Calculated properties

- Ir5LiAl4 (space group #123): PET-MAD-S 1.6 (machine-learned potential) atomic volume 13.2 Å3/atom
- CaMnRhP2 (space group #119): PBEsol heat of formation -0.97 eV per atom
- thallium indium disulfide-II: PBEsol calculated E_gap 0.39 eV; vs measured: TlInS2 (monoclinic layered, C2/c): band gap = 2.23 eV (300 K, optical measurements)
- cobalt disilicide (CoSi2) (space group #140): LDA atomic volume 11.7 Å3/atom; vs measured: CoSi2 (Fm-3m): volume = 12.87 Å³/atom (diffraction)
- LaAgMgCd4 (space group #123): HSE06 lowest optical-branch frequency at the BZ center (negative for an imaginary mode) 25.67 cm⁻¹
- LaSn2Ge2 (space group #164): PBEsol average DOS within approximately ±0.2 eV of the Fermi level 0.582 states/eV per atom, unscreened plasma energy averaged over polarisation directions 4.927 eV, intraband plasma energy for polarisation parallel to the basal plane 5.204 eV, ħω_p,c 4.320 eV, direction-averaged ρλ 13.54 10⁻¹⁶ Ω m², in-plane ρλ product 11.90 10⁻¹⁶ Ω m²
- SOI2 (space group #11): r2SCAN+D3(BJ) atomic volume 30.9 Å3/atom
- Cu2MnGeSe3Te (space group Cm): vdW-DF average DOS within approximately ±0.2 eV of the Fermi level 0.107 states/eV per atom, spin polarisation of the electronic states near the Fermi level -4.57 %, max. atomic spin moment ms 4.309 Bohr magnetons
- Cd2ZnSTe2 (space group I-4m2): r2SCAN heat of formation -0.63 eV per atom
- RbBaAs (space group #129), on the lattice of RbBaSb: r2SCAN mean NN distance 3.618 Å, As-site bond length averaged over the 8 nearest neighbours 3.709 Å
- KSrPdAg (space group #38): SevenNet-l3i5 (machine-learned potential) GH 10.69 GPa, isotropic Young's modulus in the Voigt–Reuss–Hill (VRH) scheme 27.88 GPa, Hill-averaged Poisson ratio 0.303, polycrystalline P-wave velocity 2.909 km/s, shear sound speed (polycrystalline) 1.546 km/s, θD from elastic constants 162.6 K
- CaSbNO2 (space group #46), on the lattice of SrSbNO2: r2SCAN (remark: without LO-TO splitting) highest Γ-point phonon frequency 806 cm⁻¹
- Zn2HfO4 (space group #12): PBEsol (remark: without LO-TO splitting) highest Γ-point phonon frequency 723 cm⁻¹
- SrLaNO (space group #160): r2SCAN average electronic part of the relative permittivity 5.402, n∞ (orientational average) 2.324
- BaPtZn (space group #194): SevenNet-l3i5 (machine-learned potential) bulk modulus K 54 GPa
- BeGa2SiN4 (space group #121), on the lattice of BeAl2SiN4: r2SCAN mean NN distance 1.786 Å, Ga-site bond length averaged over the 4 nearest neighbours 1.901 Å
- LiScAuGa (space group F-43m): LDA heat of formation -0.74 eV per atom
- Na6Ga2As3P (space group Cm), on the lattice of Na6Al2As3P: r2SCAN lowest optical-branch frequency at the BZ center (negative for an imaginary mode) 61.11 cm⁻¹, average electronic part of the relative permittivity 7.261, n∞ (orientational average) 2.695
- Al2BNP2 (space group Cm): LDA calculated smallest direct gap 0.260 eV
- Pd2InF8 (space group #12), +1% uniaxial strain along [010]: PBEsol calculated E_gap 0.00 eV
- Y2ZnAl3 (space group #156), on the lattice of Y2ZnGa3: HSEsol+SOC calculated E_gap 0.00 eV
- Ti2TaSi6 (space group #21): PBEsol atomic volume 14.0 Å3/atom
- La2MnO4 (space group I4/mmm): vdW-DF2 (remark: not the ground state) average DOS within approximately ±0.2 eV of the Fermi level 0.411 states/eV per atom, spin polarisation of the electronic states near the Fermi level -75.75 %, max. atomic spin moment ms 3.778 Bohr magnetons
- Sr2MgS3 (space group #164): DD-r2SCANH calculated E_gap 4.20 eV
- MgAgSe2O6 (space group C2/m), -1.2% uniaxial strain along [100]: HSE06 calculated E_gap 0.00 eV
- strontium orthogermanate (Sr2GeO4) (space group #40), -3% biaxial strain in the (010) plane: HSE06 calculated smallest direct gap 4.907 eV
- B2 PdCu (space group #221), -0.5% biaxial strain in the (111) plane: HISS average DOS within approximately ±0.2 eV of the Fermi level 0.177 states/eV per atom, average band velocity magnitude at EF 11.10 10⁵ m/s, energy relative to the unstrained structure 0.693 meV atom⁻¹, average in-plane stress (tensile positive) -1.612 GPa
- Ca3Hf2ZrSb6 (space group #8): HSE06 calculated E_gap 0.00 eV
- Ba3AlO4F (space group #140): r2SCAN+D3(BJ)-ATM lowest optical-branch frequency at the BZ center (negative for an imaginary mode) 39.12 cm⁻¹, average electronic part of the relative permittivity 3.509, n∞ (orientational average) 1.873, birefringence Δn (ne − no) -0.013
- ScIrRh6 (space group #225): v2-sregTM average DOS within approximately ±0.2 eV of the Fermi level 0.902 states/eV per atom
- Pd3In (space group #221), -1.5% biaxial strain in the (111) plane: r2SCAN+SOC average DOS within approximately ±0.2 eV of the Fermi level 0.708 states/eV per atom, average band velocity magnitude at EF 3.921 10⁵ m/s, energy relative to the unstrained structure 6.439 meV atom⁻¹, average in-plane stress (tensile positive) -4.428 GPa
- Sc3In2GaN6 (space group #156), +3.38% shear strain between [1-100] and [0001]: PET-OMat-S (machine-learned potential) energy relative to the unstrained structure 2.740 meV atom⁻¹, shearing stress (τ) 1.751 GPa